Simulation summary

| Compound | Symmetry | Case | Method | Remark | Result | lab value |
|---|---|---|---|---|---|---|
| half-Heusler TiPtGe | F-43m, No. 216 | +0.75% [110] uniaxial strain | r2SCAN | - | energy relative to the unstrained structure 0.576 meV/atom; longitudinal stress in uniaxial tension (+) or compression (−) 1.411 GPa | - |
| Ti2SiGeO8 | I-4m2, No. 119 | cell parameters taken from Sn2SiGeO8 | PBEsol | doubtful: two programs disagree under PBEsol | wavenumber of the lowest-lying optical phonon at the Brillouin zone centre (negative if imaginary) -70.07 cm-1 | - |
| GaAl2N3 | Imm2, No. 44 | +1.5% strain along the [001] axis, no transverse cell relaxation | HSE06+BSE | - | 589 nm refractive index with excitonic contributions included 2.330 | GaAl2N3 (alloy, P63mc): refractive index = 2.211 (film, along c, prism coupling at 632.8 nm) |
| AgCuIn2Te4 | I-42m, No. 121 | - | PBEsol | without LO-TO splitting | top zone-centre optical mode 176 cm-1 | - |
| Au2SnSSe2 | Cmc2_1, No. 36 | - | r2SCAN | without LO-TO splitting | top zone-centre optical mode 343 cm-1 | - |
| Mo2RhCu | P4/mmm, No. 123 | - | PET-OMAD-S (machine-learned potential) | - | elastic stiffness constant C44 131.5 GPa; Voigt-Reuss-Hill Poisson ratio ν_VRH 0.343; vL (polycrystal) 5.703 km/s; polycrystalline transverse sound velocity 2.788 km/s; Debye temperature from elastic constants 388.6 K | - |
| Mn2FeIn | P4/mmm, No. 123 | - | PBEsol | - | ΔEf 0.30 eV per atom | - |
| BiInSb2Se6 | Cm, No. 8 | - | r2SCAN+D3(BJ) | doubtful | directionally averaged hole effective mass (harmonic mean) 0.399 mₑ | - |
| MnAg2AuS4 | I-42m | -0.5% biaxial strain in the (001) plane | LDA | - | density of states N(E) averaged over approximately EF ± 0.2 eV 0.479 states/eV per atom; spin polarization around the Fermi energy 63.54 %; largest local magnetic moment (spin contribution) 2.241 μB | - |
| halite (NaCl) | - | +1.6% biaxial strain parallel to (110) | WC | - | average volume per atom 22.5 Å^3/atom | unstrained NaCl (Fm-3m): volume = 21.99 Å³/atom (293 K, diffraction) |
| Ti3Ir | Fm-3m, No. 225 | - | HSE06 | doubtful: the cells may be in different spin or electronic states, so their differences needn't come from the stated change | ΔEf -0.53 eV per atom | - |
| AgAlCl3Br | P1, No. 1 | cell parameters taken from AgGaCl3Br | GW (G₀W₀@HSE06) | - | theoretical minimum direct band gap 6.653 eV | - |
| B3PAsSb | Cm | +0.8% uniaxial strain along [100] | PET-OMAD-S (machine-learned potential) | - | energy relative to the unstrained structure 0.749 meV/atom; longitudinal stress in uniaxial tension (+) or compression (−) 2.107 GPa | - |
| Cu4Si | I4/m, No. 87 | +2.25% strain along the [001] axis, no transverse cell relaxation | HSE06 | - | wavenumber of the lowest-lying optical phonon at the Brillouin zone centre (negative if imaginary) 112.9 cm-1 | - |
| ZrTa3Si2Ge2Te4 | Fmm2, No. 42 | - | rVV10 | - | density of states N(E) averaged over approximately EF ± 0.4 eV 0.420 states/eV per atom; Hill shear modulus 29.81 GPa; E_VRH 75.32 GPa; Γ-point frequency of the computational cell's topmost phonon branch 348.8 cm-1; formation energy referenced to the I4mm phases of ZrTa3Si4Te4 and ZrTa3Ge4Te4 8.389 meV/atom; Voigt-Reuss-Hill Poisson ratio ν_VRH 0.263 | - |
| GaB3N4 | P-43m, No. 215 | - | HSE06 | - | theoretical band gap Eg 5.02 eV | - |
| MgF2 | Pa-3 | at 8 GPa | DD-r2SCANH | - | theoretical band gap Eg 13.79 eV | MgF2 (P42/mnm) at ambient pressure: band gap = 12.4 eV (reflectance) |
| BaSr3Si8 | R32, No. 155 | - | PET-OMAD-S (machine-learned potential) | - | Hill shear modulus 31.38 GPa; E_VRH 79.43 GPa; Γ-point frequency of the computational cell's topmost phonon branch 406.4 cm-1; formation energy referenced to the P4332 phases of BaSi2 and SrSi2 0.178 meV/atom; Voigt-Reuss-Hill Poisson ratio ν_VRH 0.266; vL (polycrystal) 5.146 km/s | - |
| BaMgAu2V2O8 | P-3, No. 147 | - | PET-OMAD-S (machine-learned potential) | - | wavenumber of the lowest-lying optical phonon at the Brillouin zone centre (negative if imaginary) -63.81 cm-1 | - |
| Cu2SiSe3 | Imm2, No. 44 | - | r2SCAN | without LO-TO splitting | top zone-centre optical mode 427 cm-1 | - |
| PtTeI2 | P2_1/m, No. 11 | - | r2SCAN+rVV10 | - | wavenumber of the lowest-lying optical phonon at the Brillouin zone centre (negative if imaginary) 36.49 cm-1 | - |
| TaNi5 | Cmmm | -2.25% biaxial strain in the (001) plane | HISS | - | theoretical band gap Eg 0.00 eV | - |
| H | P6_3/mmc, No. 194 | at p = 1 GPa | rVV10 | doubtful: two programs disagree under rVV10 | average volume per atom 8.3 Å^3/atom | - |
| MgAs2 | I4_122, No. 98 | - | PBEsol | - | elastic stiffness constant C13 31.61 GPa; elastic stiffness constant C33 85.65 GPa; elastic stiffness constant C44 22.37 GPa; Voigt-Reuss-Hill Poisson ratio ν_VRH 0.325 | - |
| ZnTl2 | I4/mcm, No. 140 | - | PET-OMat-S (machine-learned potential) | - | elastic stiffness constant C44 9.03 GPa; Voigt-Reuss-Hill Poisson ratio ν_VRH 0.359; vL (polycrystal) 2.057 km/s; polycrystalline transverse sound velocity 0.964 km/s; Debye temperature from elastic constants 109.0 K | - |
| MnAu4 | I4/m, No. 87 | cell parameters taken from TiAu4 | WC | - | theoretical band gap Eg 0.00 eV | - |
| ZrIrGe | P-6m2 | - | optB88-vdW | - | theoretical band gap Eg 0.00 eV | ZrIrGe (Pnma): band gap = 0 eV (a metal, no gap) |
| Sb2S2Se | R-3m | - | rVV10 | - | bulk modulus B 39 GPa | - |
| Cd2Hg2ZnS5 | I-4m2, No. 119 | -1% biaxial strain parallel to (001) | r2SCAN | - | average volume per atom 24.2 Å^3/atom | - |
| SrSb2Sc2O7 | R32, No. 155 | - | r2SCAN+D3(BJ) | - | directionally averaged hole effective mass (harmonic mean) 1.552 mₑ | - |
| CrAu8 | I4/mmm | - | MACE-MPA-0 (machine-learned potential) | - | average volume per atom 17.9 Å^3/atom | - |
| Rh2CuAl | P4/mmm | - | HISS | - | density of states N(E) averaged over approximately EF ± 0.2 eV 0.473 states/eV per atom; average Fermi velocity 5.383 10⁵ m/s | - |